Calculations on CuCd2GaTe4 [I-42m] with r2SCAN's bands fitted to HSE06's (with spin-orbit coupling) yield a HSE06 band gap of the underlying bands, including spin–orbit coupling of 1.04 eV.

Calculations on ScSbSe$_3$ [#160] with r2SCAN meta-GGA yield an ε$_{elec}$ from r2SCAN of 12.13.

Calculations on Cu$_3$Pm [#194] with r2SCAN meta-GGA yield a rigidity modulus of 27 GPa and an elastic modulus of 74 GPa.

Calculations on the (001) surface of alpha-ZrSi [Pnma] with r2SCAN meta-GGA yield a vacuum work function of 3.54 eV.

With r2SCAN meta-GGA, we obtain for HfTiN2 [P63/mmc] a volume per atom of 10.7 A^3/atom.

Calculations on Cu$_2$CaO$_4$ [#88] with AMSET without the carriers' screening of phonons (r2SCAN's bands fitted to HSE06's, with spin-orbit coupling) yield an n-type carrier mobility at 600 K computed with AMSET of 7 cm² V⁻¹ s⁻¹, a (S²σ)_max (n-type, T = 600 K, AMSET) of 8.3 μW/(cm K²), an n-type Seebeck coefficient S (10¹⁹ cm⁻³, 600 K, AMSET) of -461 μV/K, a maximum n-type thermoelectric figure of merit at 600 K for an assumed κ$_L$ of 0.40, an AMSET electron mobility along the second-best axis at 600 K of 8 cm² V⁻¹ s⁻¹ and a Fröhlich scattering rate for electrons in the pristine material at 600 K of 115.4 per ps.

With r2SCAN meta-GGA, we obtain for α-pentatantalum trisilicide [#140] a volume per atom of 15.8 A^3/atom. Experimentally, it has a volume of 15.76 Å³/atom (diffraction).

With r2SCAN+rVV10, we obtain for HgPrCsTe$_3$ [#63] a heat of formation of -1.21 eV atom⁻¹.

Calculations on Y4BSe3 [Cmmm] with r2SCAN+rVV10 yield a magnetization M of 0.00 μB per atom.

Calculations on GaLa$_5$Te$_4$ [#87] with r2SCAN+rVV10 yield a bulk modulus B$_0$ of 57 GPa.

With r2SCAN meta-GGA, we obtain for the (10-10) surface of LuCu4In [P63mc] an E$_{surf}$ of 1.52 J/m2.

Calculations on Ba$_3$AsP$_2$ [#189] with r2SCAN's bands fitted to HSE06's (with spin-orbit coupling) yield a HSE06 band gap of the underlying bands, including spin–orbit coupling of 1.21 eV.

With strained cells' stresses (r2SCAN+rVV10), we obtain for wurtzite lanthanum mononitride a longitudinal elastic modulus (AMSET input) of 119 GPa.

Calculations on Na2CoV2O7 [P-421m] with r2SCAN+U (remark: the magnetic order is undecided) yield a largest atom-resolved magnetic moment of 2.48 μ_B, a spontaneous magnetization of 0.20 T and a ferromagnetic stabilization energy relative to the lowest competing magnetic order of 0.0 meV per magnetic atom.

Calculations on potassium tetrafluoropalladate(II) (K$_2$PdF$_4$) [#12] with rev-vdW-DF2 yield a volume per atom of 17.4 A^3/atom.

With Boltzmann equation in r2SCAN+U, we obtain for Ca2CrNbO6 [P21/c] (remark: without scattering by spins) a lattice thermal conductivity anisotropy κ$_{max}$/κ$_{min}$ at 600 K (r2SCAN+U, BTE) of 1.18, a κ$_{lat}$ along the lowest-conductivity axis (T = 600 K, BTE, r²SCAN+U) of 3.55 W m⁻¹ K⁻¹ and a mean phonon thermal conductivity κ$_{ph}$ at 600 K calculated using r2SCAN with a Hubbard U correction of 3.82 W m⁻¹ K⁻¹.